Computed values

In₂Ga₂AsSb₃ [No. 44], P = 0.5 GPa by r²SCAN → atomic volume 26.4 Å³/atom
LiCaAlP2 [Pmmm], -0.75% biaxial strain in the (001) plane by PBE → lattice constant a 3.787 Å, lattice constant b 4.973 Å, unit-cell parameter c 6.387 Å, density 1.876 g/cm3, mean nearest-neighbour distance 2.567 Å, shortest center-to-vertex distance in the Al coordination polyhedron 2.453 Å
AuCuGe2 [P-3m1], +2% biaxial strain in the (10-10) plane by PBE → electronic DOS in a window of about ±0.2 eV centered on the Fermi energy 0.372 states/eV per atom, ⟨vF⟩ 9.649 10⁵ m/s, strain-induced change in total energy 4.764 meV atom⁻¹, average in-plane stress (tensile positive) 2.232 GPa
Al3B3N4P2 [Amm2] by PBE+D3(BJ) → atomic volume 13.0 Å³/atom
MgCdSSe [No. 160], uniaxially strained by -1.2% along [0001] by GLLB-SC → computed minimum direct band gap 3.189 eV
columbite TiO₂, (010) biaxial strain, ε = -1.5% by PBE → computed energy band gap 2.60 eV; vs experimental value: TiO2 (Pbcn): band gap = 3.18 eV (powder, nanostructure, valence-loss EELS and UV-VIS diffuse reflectance)
PdFeCo₃Ni₃ [No. 99] by AM05 → atomic volume 11.0 Å³/atom
HfZr₂O₆ [No. 5], -3% axial strain along [001] at fixed cross-section by PBE → mean nearest-neighbour distance 1.957 Å, shortest center-to-vertex distance in the O coordination polyhedron 1.956 Å, longest O–neighbour distance in the first coordination sphere 1.962 Å
B₆N₅Sb [No. 155] by LDA (remark: doubtful: it includes the strain energy of another functional's geometry) → formation energy from the elements -0.69 eV per atom
CsCl-type SiRu [No. 221], P = 3 GPa by SevenNet-0 (machine-learned potential) → atomic volume 12.6 Å³/atom
D019 Ni₃Al by PBEsol → atomic volume 10.9 Å³/atom
Al₃As₂Sb [No. 156] by r²SCAN → direction-averaged hole mass mh (harmonic mean) 0.257 m_e, Voigt–Reuss–Hill shear modulus 39.71 GPa, E_VRH 99.50 GPa, elastic stiffness constant C11 126.1 GPa, elastic stiffness constant C12 39.77 GPa
HfGeSi4N8 [I-4], +1% uniaxial strain along [001] by PBEsol → lattice constant a 6.716 Å, unit-cell parameter c 6.665 Å, density 5.253 g/cm3, mean nearest-neighbour distance 1.768 Å, shortest center-to-vertex distance in the Hf coordination polyhedron 1.997 Å, longest Hf–neighbour distance in the first coordination sphere 1.997 Å
BaSrZr₂O₆ [No. 123] by PET-OMat-S (machine-learned potential) → Voigt–Reuss–Hill shear modulus 89.10 GPa, E_VRH 222.9 GPa, elastic stiffness constant C11 294.8 GPa, elastic stiffness constant C12 77.94 GPa, elastic stiffness constant C13 75.94 GPa, elastic stiffness constant C33 294.6 GPa
Sn₃N₄ [No. 220] by GLLB-SC → CBM effective mass 0.13 m_e
Hf₂TiSnS₈, freestanding sheet, in-plane strain: +1.6%, biaxial by PBEsol → EA 5.80 eV